Q: What does optB88-vdW give for the $\mathrm{V_{N}}^{×}$ defect in HfZrCN [R3m, No. 160] (relative to the pure elements, supercell of 28 atoms) (remark: doubtful: it includes the strain energy of another functional's geometry)?
A: The ΔE$_{f}$ is 3.53 eV.

Task: estimate the PBE result for MoSi2-type Ti$_{2}$Zn [I4/mmm, No. 139].
Answer: formation energy from the elements -0.16 eV/atom

Task: estimate the PBE result for zinc-blende InSb [F-43m].
Answer: cell volume per atom 36.1 A^3/atom
In experiments on it, the volume is 33.98 Å³/atom (diffraction).

Task: estimate the PBE result for Hg$_{2}$ZnTe$_{3}$ [C2, No. 5] (remark: doubtful).
Answer: length of lattice vector b 4.869 Å

Task: estimate the PBEsol result for the $\mathrm{Si_{In}}$ defect in HgIn [R$\bar{3}$m, No. 166] (+2.4% equibiaxial strain parallel to (0001), Si doping level 12.5%).
Answer: DOS within ~0.4 eV of E$_{F}$ 0.418 states/eV per atom

Q: What does rev-vdW-DF2 give for an isolated sheet of CdI2-type HfS$_{2}$ (1L nanosheet)?
A: The ionisation energy is 6.57 eV.

Q: What does PBE give for Ag$_{2}$CuSn(100) [Pmn2$_{1}$, No. 31] (film 6.9 angstroms in thickness)?
A: The DOS within ~0.2 eV of E$_{F}$ is 0.321 states/eV per atom.

Task: estimate the PBE+D3(BJ) result for an isolated sheet of HfPtSe$_{2}$Te$_{2}$ [Pm, No. 6] (2 layers thick).
Answer: DOS within ~0.2 eV of E$_{F}$ 0.231 states/eV per atom